Simulation summary

crystal  symmetry  case  experimental value  theory  remark  result
RbBa₃  P6₃/mmc  -  -  LDA  -  formation energy 0.13 eV per atom
Lu2MgS4  Fd-3m  -  volume 23.44 Å³/atom (diffraction)  PBEsol  -  volume 22.9 Å³ per atom
gamma-TeO2  P212121  (010) surface, 10.2 Å film  -  r2SCAN  -  electron affinity 2.77 eV
Ge3C  P3m1  neutral H interstitial, 36-atom cell  -  PBE  -  density of states within about 0.4 eV of the Fermi level 0.204 states/eV per atom
FeNi4  C2/m  -  -  MACE-MPA-0 (machine-learned potential)  -  bulk modulus 196 GPa
Ru  Fm-3m  (111) surface, 8.7 Å film  -  PBEsol  -  density of states within about 0.2 eV of the Fermi level 1.619 states/eV per atom
NaOH  Pbcm  neutral H self-interstitial, vs. pure elements, 24 atoms/cell  -  SevenNet-l3i5 (machine-learned potential)  -  formation energy 1.28 eV
CrNbS₂Se₂  P2/m  atomically thin sheet, 2 monolayers  -  rev-vdW-DF2  -  mean distance to the nearest neighbour 2.429 Å; height between the outermost atoms 9.331 Å; mean spacing of the layers 5.981 Å
SnGe  P6₃/mmc  -  -  r2SCAN  -  density of states within about 0.2 eV of the Fermi level 0.484 states/eV per atom; mean Fermi velocity 10.19 10⁵ m/s
(1 0 0)-oriented Mn₂AlB₂ MAB phase surface  -  film 8.6 angstroms in thickness  -  PBEsol  -  work function 4.60 eV
HfMoZrTiO₈  P2  -  -  PET-OMat-S (machine-learned potential)  -  shear modulus (Hill average) 42.06 GPa; Young's modulus (Hill average) 116.5 GPa; highest zone-centre vibration of the computed cell 749.3 cm⁻¹; energy of mixing from Hf2ZrTiO8 and Mo2ZrTiO8 in the C222 structure 6.450 meV/atom; Poisson's ratio (Hill average) 0.385; longitudinal speed of sound in a polycrystal 6.369 km/s
ZrV₂N₃  P-3m1  -  -  r2SCAN  -  volume 9.8 Å³ per atom
TiC  I4/mmm  -  -  PBEsol  -  resistivity times mean free path, ρλ (along c) 24.07 10⁻¹⁶ Ω m²
YScN2  C2/m  (010) surface, 8.3 Å film  -  LDA  -  electron affinity 2.57 eV
(0001)-oriented InGaO₃ surface  R-3  film 18.8 angstroms in thickness  -  PW91  -  ionization potential 6.30 eV
MnP-type CoP  -  -  volume 11.66 Å³/atom (diffraction)  MACE-MPA-0 (machine-learned potential)  -  volume 11.3 Å³ per atom
TlPb  R-3m  -  -  SevenNet-0 (machine-learned potential)  -  volume 32.0 Å³ per atom
Sr  Im-3m  -  Sr (fcc, Fm-3m): bulk modulus 12 GPa  PBEsol  -  bulk modulus 13 GPa
LiAlH₄  P-43m  -  -  PBEsol  -  calculated smallest direct gap 5.080 eV
(11-20)-oriented wurtzite BP surface  -  film 11.2 angstroms in thickness  -  HSE06@PBE  -  electron affinity 4.17 eV
hcp Ni  -  -  Ni (fcc, Fm-3m): ordered moment 0.6 μB (for Ni, 0 K, neutron diffraction)  vdW-DF-C09  -  density of states within about 0.4 eV of the Fermi level 1.673 states/eV per atom; spin polarisation near the Fermi level -66.67 %; largest spin moment on one atom 0.604 μB
Mg₄Sn₃SiN₈  P3m1  -  -  r2SCAN  doubtful: the gap is so narrow that the bands may be inverted  hole mass (harmonic mean over directions) 0.397 m_e
NbSi3C4  R3m  -  -  r2SCAN  doubtful: the average over energy may be far from the value at the Fermi level itself, and can even change the other way  density of states within about 0.4 eV of the Fermi level 0.266 states/eV per atom
NbCoTe₂  P2₁/c  atomically thin sheet, number of layers: 1  -  r2SCAN  -  work function 4.50 eV